First-principles data

With r2SCAN meta-GGA, we obtain for InAg (P3m1) ((0001) in-plane biaxial strain of +2.4%) (remark: doubtful: the k-mesh, or the interpolation on it, may be too coarse) a D(E) averaged from about 0.2 eV below to about 0.2 eV above E_F of 0.330 states/eV per atom. With PBE+D3(BJ), we obtain for BiKO2 (R-3m) a volume per atom of 17.7 Å^3/atom. In the lab, BiKO2 (C2/c) shows a volume of 18.92 Å³/atom (diffraction). With GGA-PBE, we obtain for KTaO2S (P4/mmm) (at 15 GPa) a cell length a of 3.938 angstrom, a cell parameter along the c axis of 4.754 angstrom, a crystallographic density D_x of 6.398 g/cm³, an average nearest-neighbor distance ⟨d_NN⟩ of 2.214 angstrom, a d_min(Ta–first shell) of 1.969 angstrom and a maximum first-shell Ta–neighbour separation r_max of 1.969 angstrom. Calculations on cubic HfO2 with revPBE yield a low-frequency dielectric constant of 44.4. Experimentally, it has a static permittivity of 22 (single crystal, 298 K, stabilized with 15% yttria). With GGA-PBEsol, we obtain for AgCo (P-3m1) (remark: doubtful: it includes the strain energy of another functional's geometry) an E_form of 0.29 eV atom⁻¹. With PBEsol0, we obtain for Al7ScN8 (Pm) a calculated lowest direct band-gap energy E_dir of 5.845 eV. Calculations on MoW3GeSi7 (I4mm) with GGA-PBE yield an E_form of -0.31 eV atom⁻¹. Calculations on Al3ScN4 (Cm) ((100) in-plane biaxial strain of +2%) with r2SCAN meta-GGA yield a cell length a of 20.56 angstrom, a b-axis lattice constant of 3.267 angstrom, a cell parameter along the c axis of 5.721 angstrom, a crystallographic density D_x of 3.271 g/cm³, an average nearest-neighbor distance ⟨d_NN⟩ of 1.915 angstrom and a d_min(N–first shell) of 1.847 angstrom. Calculations on Cu2Ag3Co (P4mm) (P = 1.5 GPa) with DFT-LDA yield a D(E) averaged from about 0.2 eV below to about 0.2 eV above E_F of 0.812 states/eV per atom, a degree of spin polarisation around E_F of -62.92 % and a largest on-site spin moment of 1.530 Bohr magnetons. Calculations on metacinnabar (HgS) with HSE06 hybrid DFT yield a calculated lowest direct band-gap energy E_dir of 0.415 eV. In experiments on HgS (F-43m), the optical gap is 0.54 eV (film, absorption edge from transmission and reflection). Calculations on V3TaO8 (Cmmm) with GGA-PBEsol yield an E_form of -2.59 eV atom⁻¹. Calculations on ZnPbGeS4 (R3m) with PBE+D3(BJ) yield an E_form of -0.36 eV atom⁻¹. Calculations on Ga3InCu4O8 (C2/m) ((001) in-plane biaxial strain of +0.8%) with DFT-LDA yield a volume per atom of 11.3 Å^3/atom. With GW (G0W0 from PBE), we obtain for 4H-SiC (+2.4% uniaxial deformation along [1-100]) a calculated lowest direct band-gap energy E_dir of 4.177 eV. In the lab, unstrained SiC (3C, F-43m) shows a smallest direct gap of 6.0 eV (298 K). With LAK, we obtain for Sr3SnTi2O9 (P4/mmm) a calculated lowest direct band-gap energy E_dir of 2.815 eV. Calculations on VZrSi2 (R-3m) (lattice fixed to that of ZrTaSi2) with PBE+SOC yield a calculated bandgap energy of 0.00 eV.